## tetragonal intermetallic ScRhSnAl4 (#123)
PET-OMat-S (machine-learned potential) results
volume: 18.2 Å³/atom

## cubic intermetallic MgScIr4 (#216)
DFT (PBEsol) results
volume: 16.3 Å³/atom

## monoclinic scandium chromium nitride Sc3CrN4 (#13)
r2SCAN meta-GGA results
remark: not the ground state
volume: 10.8 Å³/atom

## hexagonal iron sulfide FeS (#187), at 6 gigapascals
r2SCAN meta-GGA results
remark: not the ground state; doubtful
volume: 14.3 Å³/atom
measured: FeS (P-62c) at ambient pressure: volume = 15.09 Å³/atom (diffraction)

## orthorhombic intermetallic Cd3In2Al (#65), -2.4% biaxial strain parallel to (001)
r2SCAN meta-GGA results
volume: 22.7 Å³/atom

## tetragonal MgGeP2 (#122), at 1.5 gigapascals
HSE06 hybrid DFT results
volume: 21.5 Å³/atom

## CTe2 (P42/mnm)
r2SCAN+D3(BJ) results
volume: 36.5 Å³/atom

## orthorhombic Zn4S2SeTe (#42)
r2SCAN meta-GGA results
volume: 22.4 Å³/atom

## RbPbBi (P63mc), +1% biaxial strain in the (11-20) plane
N12 results
volume: 43.9 Å³/atom

## trigonal Cd3Be5S4Se4 (#156)
MACE-MPA-0 (machine-learned potential) results
volume: 20.0 Å³/atom

## rhombohedral intermetallic Pd6Cd (#148)
r2SCAN meta-GGA results
volume: 15.6 Å³/atom

## tetragonal LaFeCN (#129)
PET-OMat-S (machine-learned potential) results
volume: 12.2 Å³/atom

## trigonal intermetallic MnNi3Al2 (#164)
r2SCAN meta-GGA results
volume: 11.9 Å³/atom

## antiperovskite Ca3SnO (Pm-3m), +0.75% biaxial strain in the (110) plane
DFT (PBEsol) results
volume: 22.1 Å³/atom
measured: unstrained Ca3SnO (Pm-3m): volume = 22.59 Å³/atom (diffraction)

## tetragonal intermetallic Ta2Co2AlBi (#122)
vdW-DF2 results
volume: 18.6 Å³/atom

## wurtzite-derived Zn2PN3, uniaxial strain ε = +2.4% along [100]
r2SCAN meta-GGA results
volume: 10.6 Å³/atom